DFT results

Compound; Symmetry; System; Method; Remark; Result; observed
tetragonal K2MnV2O7; #113; neutral vacant vanadium site (Va(V)), 24-atom cell, from the pure elements; GGA-PBE; doubtful: it includes the strain energy of another functional's geometry; defect formation enthalpy ΔH_f 10.14 eV; -
tetragonal CsPbBr3; #140; neutral vacant Br site (VBr) (6-fold site), 30-atom cell, from the pure elements; SevenNet-0 (machine-learned potential); -; defect formation enthalpy ΔH_f 1.71 eV; -
orthorhombic PtPdGe2; #31; -; GGA-PBE; -; formation energy per atom -0.44 eV atom⁻¹; -
CrCo; P4/mmm; -; GGA-PBE; doubtful: it includes the strain energy of another functional's geometry; formation energy per atom 0.08 eV atom⁻¹; -
tetragonal ordered InSb0.5As0.5 (100); #115; 20.4 Å film; r2SCAN+D3(BJ); -; ionisation energy 4.79 eV; -
tetragonal PdF2; -; -; DFT-LDA; -; calculated VBM–CBM gap 0.00 eV; -
rutile-type ZrO2; #136; -; MACE-MPA-0+D3(BJ) (machine-learned potential); -; volume 13.1 Å^3/atom; ZrO2 (P21/c): volume 11.72 Å³/atom (diffraction)
trigonal Al2GaP2As (11-20); #156; 5.9 Å film; PBE+D3(BJ); -; ionisation energy 5.55 eV; -
tetragonal TaFeSb; #119; neutral vacant Sb site (VSb), under -0.5% of biaxial strain in the (001) plane (on the ordered crystal's own axes), 24-atom cell, from the pure elements; GGA-PBEsol; -; defect formation enthalpy ΔH_f 6.04 eV; -
trigonal WMo2S4Se2; #156; Br substitutional on Se (BrSe) (next to 3 Mo), 1 in 8; GGA-PBE; -; "calculated largest energy gap near the Fermi level 0.244 eV; calculated electronic gap between occupied and empty levels 0.000 eV"; -
VNbC2; P-6m2; neutral Nb vacancy, 36-atom cell, from the pure elements; GGA-PBE; doubtful: it includes the strain energy of another functional's geometry; defect formation enthalpy ΔH_f 3.56 eV; -
PtPdSi; I-4m2; neutral Si vacancy, 24-atom cell; r²SCAN; -; mean density of states in a window of roughly ±0.4 eV centred on E_F 0.277 states/eV per atom; -
cubic NaH (110); #225; 11.9 Å film; HSE; -; calculated E_g (direct) 4.348 eV; -
orthorhombic Hf2TaNbTi4O16; #44; -; MACE-MPA-0 (machine-learned potential); -; "polycrystalline shear wave velocity 3.584 km s⁻¹; Debye temperature from elastic wave velocities 525.8 K"; -
orthorhombic CoFe (010); #65; 11.9 Å film; DFT-LDA; -; "mean density of states in a window of roughly ±0.2 eV centred on E_F 1.150 states/eV per atom; spin polarisation near the Fermi level -56.71 %; maximum atom-resolved spin moment 2.693 Bohr magnetons"; -
tetragonal WSi2 (100); -; 8.1 Å film; GGA-PBE; -; mean density of states in a window of roughly ±0.2 eV centred on E_F 0.582 states/eV per atom; -